Simulation summary

HISS gives tetragonal Cu4Si [I4/m, no. 87] a lowest optical phonon frequency at Γ (imaginary shown as negative) of 121.1 1/cm.
PET-MAD-S 1.6 (machine-learned potential) gives tetragonal ZrGa2Si [P4/mmm, no. 123] a C44 of 14.80 GPa, a Poisson's ratio (Voigt–Reuss–Hill average) of 0.374, a polycrystalline longitudinal sound velocity of 4.308 km/s, a polycrystalline transverse sound velocity of 1.931 km/s and a Θ_D (elastic) of 253.4 K.
PBEsol predicts that monoclinic FrNa2I2Br [Cm, no. 8] has a lowest optical phonon frequency at Γ (imaginary shown as negative) of 23.28 1/cm, an orientationally averaged electronic relative permittivity ε_r,∞ of 3.282 and a n_avg (long-wavelength limit, mean over directions) of 1.812.
PBEsol gives rhombohedral RbScSe2 [R-3m, no. 166] a C13 of 25.42 GPa, a C33 of 83.34 GPa, a C44 of 28.19 GPa, a Poisson's ratio (Voigt–Reuss–Hill average) of 0.245, a polycrystalline longitudinal sound velocity of 4.183 km/s and a polycrystalline transverse sound velocity of 2.429 km/s.
rVV10 gives orthorhombic AgSbS2 [Pnma, no. 62] a K_0 of 37 GPa.
HSE06 gives rhombohedral PdPtH6 [R-3, no. 148] (remark: without LO-TO splitting) an ω_max(Γ) of 2107 1/cm.
r2SCAN gives Sc6Co2NiPt3 [I4mm] (remark: doubtful) a polycrystalline transverse sound velocity of 2.631 km/s and a Θ_D (elastic) of 342.0 K.
Experimentally, unstrained ZrGeO4 (I41/a) has a highest zone-centre phonon of 802 cm⁻¹ (powder, Raman spectroscopy). GAM predicts that ZrGeO4 [Cmmm] (+1.5% biaxial strain in the (001) plane) (remark: without LO-TO splitting) has an ω_max(Γ) of 715 1/cm.
r2SCAN predicts that trigonal Ge2BO3Br [P321, no. 150] (remark: without LO-TO splitting) has an ω_max(Γ) of 1197 1/cm.
MACE-MPA-0 (machine-learned potential) gives trigonal PbHg5S2Te4 [P3m1, no. 156] (remark: without LO-TO splitting) an ω_max(Γ) of 230 1/cm.
OFR2 predicts that orthorhombic Hf2TaN [Cmmm, no. 65] (on the lattice of Hf2ZrN) (remark: doubtful) has a Fermi-surface average of v_F of 3.722 10⁵ m/s.
r²SCAN+D3(BJ) gives GaS [C2/m] a ⟨d_NN⟩ (S site, 3-fold coordination) of 2.337 Å.
r2SCAN gives trigonal LiYSTe [P3m1, no. 156] a V/N of 26.7 Å^3/atom.
TASK predicts that Al6PSb5 [P3m1] has an average electron effective mass of 0.24 m₀.
r²SCAN+rVV10 gives orthorhombic Hg3MoN4 [Pmn2_1, no. 31] a ΔE_f of 0.47 eV per atom.
PBEsol gives RbVBr6 [C2/m] (remark: without LO-TO splitting) an ω_max(Γ) of 226 1/cm.
HSE06 gives orthorhombic TaNbP2O10 [Amm2, no. 38] a calculated VBM–CBM gap of 4.53 eV.
PBEsol predicts that Cs2NaTaTe2Se2 [C2] has a V/N of 37.4 Å^3/atom.
r2SCAN predicts that MnSnN2 [I-42d] (on the lattice of ZnSnN2) (remark: without LO-TO splitting) has an ω_max(Γ) of 675 1/cm.
r2SCAN predicts that orthorhombic Ca2HgF6 [Immm, no. 71] (+2.4% biaxial strain in the (001) plane) has a lattice parameter along the a axis of 3.959 Å, a lattice parameter b of 5.618 Å, a c of 11.37 Å, a crystallographic density D_x of 5.187 g/cm3, an avg. NN distance r_NN of 2.356 Å and a shortest F–neighbor distance in the first coordination shell of 2.348 Å.
r2SCAN predicts that Nb2W5 [R-3m] (+0.5% biaxial strain in the (0001) plane) has a calculated VBM–CBM gap of 0.00 eV.
r2SCAN gives orthorhombic Ca2Cd2AsS2Cl [Imm2, no. 44] (remark: doubtful) an orientationally averaged electronic relative permittivity ε_r,∞ of 6.749 and a n_avg (long-wavelength limit, mean over directions) of 2.598.
r2SCAN gives monoclinic PbTa2O6 [C2/m, no. 12] a V/N of 14.9 Å^3/atom.
BEEF-vdW predicts that tetragonal NbRh2Hg [I4/mmm, no. 139] (+2% biaxial strain in the (001) plane) has a V/N of 16.8 Å^3/atom.